DFT results

According to PBEsol, AuAgIn3 [C2] (on the lattice of AuAgSn3) (remark: doubtful) has an electronic density of states near the Fermi level (within about 0.2 eV) of 0.434 states/eV per atom. At the PBE+D3(BJ) level, LiAuO [Fddd] shows a volume per atom of 13 Å^3/atom. At the PBEsol level, BaSrTi2O6 [P4mm] (+0.8% uniaxial strain along [110]) shows a total energy per atom referenced to zero strain of 0.556 meV/atom and a uniaxial normal stress (compression negative) of 2.114 GPa. According to SevenNet-0 (machine-learned potential), the Ta-Mn-Ru-Al compound TaMnRuAl [No. 216] has a lowest zone-center optical phonon frequency (negative if imaginary) of 124.2 cm⁻¹. At the PBE+D3(BJ) level, ordered W0.75Mo0.25Te2 [No. 6] (P = 1 GPa) shows a distance from Te to its farthest first-shell neighbor of 2.808 Å and a change in cell volume of -1.980 %. At the PBE0@PBE level, orthorhombic lanthanum indium oxide [No. 62] ((001) biaxial strain, ε = -1%) shows a theoretical Eg (direct) of 4.843 eV. At the MACE-MPA-0 (machine-learned potential) level, the indium silver selenide In3Ag5Se4 [No. 8] shows a lowest zone-center optical phonon frequency (negative if imaginary) of -25.51 cm⁻¹. According to GFN1-xTB (tight binding), InB7N8 [Cmm2] (at 2 GPa) (remark: doubtful) has a hole eff. mass (directional harmonic avg.) of 0.780 m₀. At the r2SCAN+D3(BJ)-ATM level, InGa3Te2Se2 [P3m1] (remark: without LO-TO splitting) shows a highest optical phonon frequency at Γ of 289 cm⁻¹. According to PBEsol, ordered Ta0.5Nb0.5Mo [No. 44] has a mass density of 11.83 g/cm^3, an average nearest-neighbor distance ⟨dNN⟩ of 2.735 Å, a lattice constant a of 3.194 Å, a lattice constant b of 4.488 Å, a unit-cell edge length c of 9.124 Å and an average Ta-site bond length (14 nearest neighbors) of 2.955 Å. According to PBE, ordered Ge0.5Si0.5O2 [No. 9] ((001) biaxial strain, ε = -1.6%) (remark: doubtful) has a hole eff. mass (directional harmonic avg.) of 4.342 m₀. At the GFN1-xTB (tight binding) level, the niobium tungsten molybdenum sulfide NbWMoS6 [No. 8] (+3% biaxial strain in (010), no Poisson relaxation) shows a theoretical Eg of 0.0 eV. According to PBE, Sn2CSi [No. 156] (under uniaxial strain of +1.2% in the [0001] direction) has a volume per atom of 22 Å^3/atom. At the PET-OMAD-S (machine-learned potential) level, InGaPSb [No. 156] shows a formation energy of -0.2 eV atom⁻¹. According to PET-OMAD-S (machine-learned potential), InAlBN3 [No. 156] has a formation energy of -0.5 eV atom⁻¹. At the PBE level, a sheet of WTiS2Te2 shows an electronic density of states near the Fermi level (within about 0.2 eV) of 0.681 states/eV per atom. According to PBEsol, the thallium vanadium carbide TlVC2 [No. 160] has a volume per atom of 14 Å^3/atom. At the SevenNet-0 (machine-learned potential) level, the barium hafnium zirconium oxide Ba2HfZrO6 [No. 225] shows a lowest zone-center optical phonon frequency (negative if imaginary) of 61.66 cm⁻¹. At the PBEsol level, Mn3SSe2 [No. 12] ((010) biaxial strain, ε = +1.5%) shows a largest local spin magnetic moment μ_spin of 4.097 Bohr magnetons, a total energy per atom referenced to zero strain of 3.218 meV/atom and a mean biaxial stress (tension positive) of 2.013 GPa. According to MACE-MPA-0 (machine-learned potential), hcp Pd [P63/mmc] has a lowest zone-center optical phonon frequency (negative if imaginary) of 69.68 cm⁻¹. According to LDA, platinum(IV) sulfide [No. 164] has a volume per atom of 16 Å^3/atom. In experiments on PtS2 (P-3m1), the volume is 18.26 Å³/atom (diffraction). According to SevenNet-0 (machine-learned potential), the strontium scandium zirconium oxide SrSc2ZrO6 [No. 155] has a formation energy of -3.3 eV atom⁻¹. At the r2SCAN level, the scandium gallium aluminum nitride ScGaAl2N4 [No. 6] ((010) biaxial strain, ε = +3%) shows a theoretical Eg of 3.3 eV. At the SevenNet-l3i5 (machine-learned potential) level, Cu2HgSiO4 [No. 164] shows a G_Hill of 18.74 GPa, a Hill-averaged Young's modulus of 53.92 GPa, a c11 of 165.9 GPa, a c12 of 122.4 GPa, a c13 of 118.8 GPa and a c33 of 311.7 GPa. At the PET-OMat-S (machine-learned potential) level, ordered Hf0.5Zr0.5O2 [No. 115] ((001) biaxial strain, ε = +0.75%) (remark: without LO-TO splitting) shows a highest optical phonon frequency at Γ of 623 cm⁻¹. At the GW (G0W0 from LDA) level, 1T-SnSe2 [P-3m1] (+1% biaxial strain in the (0001) plane) shows a theoretical Eg of 0.6 eV. In the lab, unstrained SnSe2 (P-3m1) shows a band gap of 1.21 eV (300 K, piezoreflectance). At the LDA level, GaAl2N3 [P3m1] shows a hole eff. mass (directional harmonic avg.) of 0.693 m₀. At the PBE level, an ultrathin sheet of CaH2O2 (in-plane εxx = εyy = +0.75%) shows an ionization energy of 4.9 eV. At the PET-MAD-S 1.6 (machine-learned potential) level, zinc-blende AlP [F-43m] (-1.2% biaxial strain in the (110) plane) shows a lowest zone-center optical phonon frequency (negative if imaginary) of 441.4 cm⁻¹. At the EAM (force field) level, the Pt-Cu compound PtCu2 [No. 164] (+1.5% biaxial strain in (0001), no Poisson relaxation) shows a lowest zone-center optical phonon frequency (negative if imaginary) of 70.95 cm⁻¹. According to r2SCAN, Ta3VN4O4 [No. 8] has an average V-site bond length (6 nearest neighbors) of 1.994 Å. According to r2SCAN, the gallium aluminum arsenide Ga4Al3As7 [No. 8] (ordered, space group Cm, 48% unlike pairs) has a theoretical Eg (direct) of 1.576 eV.